Calculated properties

We ran DFT-r2SCAN on AlCu$_{3}$Ag$_{4}$ (Pmm2) (+3% biaxial strain in the (100) plane) and found that its a-axis lattice constant is 2.769 Å, its length of lattice vector b is 9.117 Å, its c-axis lattice parameter is 4.861 Å, its mass density is 8.783 g/cm³, its mean nearest-neighbour (NN) spacing is 2.676 Å and its distance from silver to the closest atom in its first coordination shell is 2.711 Å.
When WFeCu2Sb2 (P4mm) (+4.5% uniaxial strain along [110]) is calculated with DFT-PBEsol, the a-axis lattice constant is 3.700 Å, the c-axis lattice parameter is 7.122 Å, the mass density is 10.40 g/cm³, the mean nearest-neighbour (NN) spacing is 2.559 Å, the distance from copper to the closest atom in its first coordination shell is 2.491 Å and the longest Cu–X distance (X = first-shell neighbor) is 2.670 Å.
We ran DFT-r2SCAN on TiZr$_{6}$HfN$_{8}$ (P2/m) (+1.5% uniaxial strain along [010]) and found that its a-axis lattice constant is 5.543 Å, its length of lattice vector b is 3.256 Å, its c-axis lattice parameter is 10.60 Å, its mass density is 7.798 g/cm³, its mean nearest-neighbour (NN) spacing is 2.253 Å and its distance from nitrogen to the closest atom in its first coordination shell is 2.220 Å.
We ran DFT-PBE on Sn$_{2}$Ru$_{3}$La (P6/mmm) and found that its a-axis lattice constant is 5.826 Å, its c-axis lattice parameter is 4.161 Å, its mass density is 9.223 g/cm³ and its mean nearest-neighbour (NN) spacing is 2.790 Å.
When wurtzite lithium bromide (P6$_{3}$mc) is calculated with DFT-PBEsol, the a-axis lattice constant is 4.136 Å, the c-axis lattice parameter is 6.614 Å, the mass density is 2.944 g/cm³ and the mean nearest-neighbour (NN) spacing is 2.514 Å. As measured, LiBr (NaCl type, Fm-3m) has a density of 3.463 g/cm³.
We ran PBE+U on Fe$_{2}$CaSi$_{2}$O$_{8}$ (P$\bar{3}$c1) and found that its a-axis lattice constant is 5.279 Å and its c-axis lattice parameter is 15.18 Å.
When cubic barium ruthenate (at 8 GPa) is calculated with DFT-PBEsol, the a-axis lattice constant is 3.919 Å, the mass density is 7.899 g/cm³, the mean nearest-neighbour (NN) spacing is 2.122 Å, the distance from ruthenium to the closest atom in its first coordination shell is 1.960 Å, the longest Ru–X distance (X = first-shell neighbor) is 1.960 Å and the ΔV/V$_{0}$ is -3.860 %. Measurements on BaRuO3 (Pm-3m) at ambient pressure find a = 4.006 Å (powder X-ray diffraction).
When thallium gallium telluride (I4/mcm) (-1.5% uniaxial strain along [001]) is calculated with DFT-PBEsol, the a-axis lattice constant is 8.384 Å, the c-axis lattice parameter is 6.664 Å, the mass density is 7.504 g/cm³, the mean nearest-neighbour (NN) spacing is 2.821 Å, the distance from tellurium to the closest atom in its first coordination shell is 2.651 Å and the longest Te–X distance (X = first-shell neighbor) is 2.651 Å. As measured, unstrained TlGaTe2 (I4/mcm) has a = 8.429 Å.
When LiCsClBr (R3m) (at 1 GPa) is calculated with DFT-PBE, the a-axis lattice constant is 4.224 Å, the c-axis lattice parameter is 22.82 Å, the mass density is 3.606 g/cm³, the mean nearest-neighbour (NN) spacing is 2.942 Å, the distance from bromine to the closest atom in its first coordination shell is 2.810 Å and the longest Br–X distance (X = first-shell neighbor) is 2.810 Å.
When AgCa (Cmcm) is calculated with DFT-r2SCAN, the a-axis lattice constant is 4.115 Å, the length of lattice vector b is 11.32 Å, the c-axis lattice parameter is 4.617 Å, the mass density is 4.569 g/cm³, the mean nearest-neighbour (NN) spacing is 3.016 Å and the distance from silver to the closest atom in its first coordination shell is 2.846 Å. As measured, it has a = 4.052, b = 11.447, c = 4.644 Å (single crystal, single-crystal X-ray diffraction, on the paper's own axes).
When Sn$_{2}$Pd$_{2}$Eu (P4/nmm) is calculated with DFT-PBEsol, the a-axis lattice constant is 4.536 Å, the c-axis lattice parameter is 10.69 Å, the mass density is 9.090 g/cm³ and the mean nearest-neighbour (NN) spacing is 2.787 Å. Experimentally, it has a = 4.624, c = 10.458 Å (single crystal, single-crystal X-ray diffraction).
We ran DFT-PBEsol on molybdenum trioxide (Pnna) and found that its a-axis lattice constant is 5.558 Å, its length of lattice vector b is 7.232 Å, its c-axis lattice parameter is 5.454 Å, its mass density is 4.361 g/cm³ and its mean nearest-neighbour (NN) spacing is 1.776 Å. Measurements on MoO3 (orthorhombic, Pnma) find a density of 4.692 g/cm³.
We ran DFT-PBE on CdZnSnO4 (Pmma) (-0.8% biaxial strain in the (001) plane) and found that its a-axis lattice constant is 6.218 Å, its length of lattice vector b is 3.280 Å, its c-axis lattice parameter is 9.157 Å, its mass density is 6.411 g/cm³, its mean nearest-neighbour (NN) spacing is 2.057 Å and its distance from tin to the closest atom in its first coordination shell is 2.003 Å.
When SnCd$_{3}$S$_{2}$Te$_{2}$ (P4/mmm) (at 2 GPa) is calculated with DFT-r2SCAN, the a-axis lattice constant is 4.096 Å, the c-axis lattice parameter is 11.76 Å, the mass density is 6.527 g/cm³, the mean nearest-neighbour (NN) spacing is 2.835 Å, the distance from cadmium to the closest atom in its first coordination shell is 2.775 Å and the longest Cd–X distance (X = first-shell neighbor) is 3.105 Å.
When SnTiS$_{2}$Se$_{2}$ (P3m1) (-1% biaxial strain in the (0001) plane) is calculated with PBE+D3(BJ), the a-axis lattice constant is 3.570 Å, the c-axis lattice parameter is 11.81 Å, the mass density is 4.948 g/cm³, the mean nearest-neighbour (NN) spacing is 2.538 Å, the distance from sulfur to the closest atom in its first coordination shell is 2.428 Å and the longest S–X distance (X = first-shell neighbor) is 2.560 Å.
When MnMg$_{2}$Se$_{3}$ (C2/m) is calculated with DFT-PBEsol, the a-axis lattice constant is 6.617 Å, the length of lattice vector b is 11.47 Å, the c-axis lattice parameter is 3.827 Å, the mass density is 4.768 g/cm³, the mean nearest-neighbour (NN) spacing is 2.689 Å and the conventional unit-cell parameter β is 125.3 deg.
When Li2PbGeS4 (I-4) is calculated with DFT-PBEsol, the a-axis lattice constant is 5.758 Å, the c-axis lattice parameter is 11.46 Å, the mass density is 3.689 g/cm³, the mean nearest-neighbour (NN) spacing is 2.371 Å, the distance from lithium to the closest atom in its first coordination shell is 2.432 Å and the longest Li–X distance (X = first-shell neighbor) is 2.555 Å. In the lab, Li2PbGeS4 (tetragonal, I-42m) shows a density of 4.244 g/cm³ (173 K, calculated from X-ray cell).
We ran DFT-PBEsol on PbCs$_{2}$S$_{3}$ (Cmcm) and found that its a-axis lattice constant is 12.77 Å, its length of lattice vector b is 9.146 Å, its c-axis lattice parameter is 7.092 Å, its mass density is 4.564 g/cm³ and its mean nearest-neighbour (NN) spacing is 2.842 Å.
We ran DFT-PBEsol on Nb$_{2}$SnBaO$_{6}$ (P4/mmm) (-2% biaxial strain in the (001) plane) and found that its a-axis lattice constant is 3.973 Å, its c-axis lattice parameter is 8.194 Å, its mass density is 6.904 g/cm³, its mean nearest-neighbour (NN) spacing is 2.164 Å, its distance from tin to the closest atom in its first coordination shell is 2.810 Å and its longest Sn–X distance (X = first-shell neighbor) is 2.837 Å.
We ran DFT-PBE on Ge$_{3}$Si$_{7}$ (Cm) (+2% biaxial strain in the (100) plane) and found that its a-axis lattice constant is 13.04 Å, its length of lattice vector b is 4.007 Å, its c-axis lattice parameter is 9.815 Å, its mass density is 3.116 g/cm³, its mean nearest-neighbour (NN) spacing is 2.404 Å and its distance from germanium to the closest atom in its first coordination shell is 2.436 Å.
We ran DFT-PBE on IrCo3 (R-3m) and found that its a-axis lattice constant is 2.611 Å, its c-axis lattice parameter is 24.72 Å, its mass density is 12.60 g/cm³ and its mean nearest-neighbour (NN) spacing is 2.508 Å.
When Hf$_{2}$ZrPb$_{3}$O$_{9}$ (P4/mmm) (at 5 GPa) is calculated with DFT (LDA), the a-axis lattice constant is 4.056 Å, the c-axis lattice parameter is 12.17 Å, the mass density is 10.07 g/cm³, the mean nearest-neighbour (NN) spacing is 2.192 Å, the distance from zirconium to the closest atom in its first coordination shell is 2.028 Å and the longest Zr–X distance (X = first-shell neighbor) is 2.046 Å.
When Ni$_{3}$PtGeSi$_{3}$ (Pm) is calculated with DFT-PBEsol, the a-axis lattice constant is 5.234 Å, the length of lattice vector b is 3.452 Å, the c-axis lattice parameter is 5.731 Å, the mass density is 8.468 g/cm³, the mean nearest-neighbour (NN) spacing is 2.306 Å and the conventional unit-cell parameter β is 90.53 deg.
When Ni$_{2}$PdFe (R3m) is calculated with DFT-PBEsol, the a-axis lattice constant is 2.576 Å, the c-axis lattice parameter is 24.75 Å, the mass density is 9.796 g/cm³ and the mean nearest-neighbour (NN) spacing is 2.488 Å.